Calculated properties

compound, space group, case, experiment, method, result
YBi3O4Se2, Amm2, -, -, SevenNet-l3i5 (machine-learned potential), average volume per atom 18.9 A^3/atom
tetragonal SrRh2P2, #139, -, "a = 3.937, c = 11.715 Å (single crystal, 297.9 K, single-crystal X-ray diffraction)", DFT-r2SCAN, unit-cell parameter a 3.929 angstrom; lattice parameter c 11.95 angstrom
orthorhombic Ta3Mo, #51, "(100)-oriented surface, thickness t = 4.6 Å", -, DFT-PBEsol, specific surface energy 2.79 J/m^2
tetragonal Cu2BiInSe4, #121, "bismuth-site cadmium (Cd_Bi), substituted fraction x = 1/4", -, r²SCAN+D3(BJ), energy of substitution -1.12 eV